{"compound": "BaCrO4", "space_group": "I41/a", "system": "at 2.5 GPa", "method": "hybrid DFT (HSE06)", "volume [Å³ per atom]": 15.2, "experimental value": "BaCrO4 (Pnma) at ambient pressure: volume 15.38 Å³/atom (diffraction)"}